monoclinic C₈H₈I₄ (space group P2₁/c, no. 14) was studied in r²SCAN+D3(BJ), where its theoretical direct gap Eg,dir equals 2.707 eV.
Within vdW-DF3-opt1, tetragonal Pb₄CdTe₅ (space group I4/mmm, no. 139) is found to have a theoretical direct gap Eg,dir of 0.794 eV.
Ag4In4Se5S3 (space group P1) (-2% biaxial strain in the (001) plane) was studied in LDA, where its theoretical direct gap Eg,dir equals 0.225 eV.
orthorhombic YbLaSe₂S (space group Cmc2₁, no. 36) was studied in TASK (remark: 4f levels left out), where its theoretical direct gap Eg,dir equals 2.078 eV.
tetragonal CuAg₃S₂ (space group I4₁/a, no. 88) was studied in HSE06, where its theoretical direct gap Eg,dir equals 2.032 eV. In experiments on CuAg3S2 (jalpaite, I41/amd), the band gap is 1.05 eV (298 K, direct).
Within HSEsol, C3H12GaN (space group R3m) (at 4 GPa) is found to have a theoretical direct gap Eg,dir of 6.748 eV.
open-framework elemental silicon (Si24) was studied in HSE06, where its theoretical direct gap Eg,dir equals 1.124 eV and its hole conductivity effective mass (directional harmonic mean) equals 0.293 m0. As measured, it has a smallest direct gap of 1.51 eV (single crystal, optical absorption). As measured, Si (diamond, Fd-3m) has a hole mass of 0.52 m_e (300 K).
Within MGGAC, Ti4SnSe10 (space group P-3m1) is found to have a theoretical direct gap Eg,dir of 0.493 eV.
Within HSE06, Mg2Sn3O8 (space group C2/m) (on the lattice of Mg2Ru3O8) is found to have a theoretical direct gap Eg,dir of 4.962 eV.
Within HSE06, tetragonal Ga₂AsBi (space group I4̄2d, no. 122) (at 3 GPa) is found to have a theoretical direct gap Eg,dir of 0.272 eV.
Within r²SCAN+D4, monoclinic Al₂SeSCl₂ (space group Pm, no. 6) (-1.2% uniaxial strain along [010]) is found to have a theoretical direct gap Eg,dir of 4.221 eV.
antiperovskite SnCa₃O (at 2 GPa) was studied in r²SCAN+D3(BJ) (remark: doubtful: the gap is so narrow that the bands may be crossed or inverted), where its theoretical direct gap Eg,dir equals 0.067 eV.
Ruddlesden-Popper dibarium stannate (space group I4/mmm, no. 139) was studied in PBEsol, where its theoretical direct gap Eg,dir equals 3.157 eV.
trigonal Pt₂HfS₂Se₄ (space group P3m1, no. 156) was studied in HSE06+D3, where its theoretical direct gap Eg,dir equals 1.556 eV.
monoclinic BaSeF₆ (space group C2, no. 5) (on the lattice of BaSF6) was studied in HSE06, where its theoretical direct gap Eg,dir equals 6.264 eV and its median ħω of optical transitions equals 11.61 eV.
Within M06-SX, C16H10HgN4O2 (space group P-1) (at 4 GPa) is found to have a theoretical direct gap Eg,dir of 2.548 eV.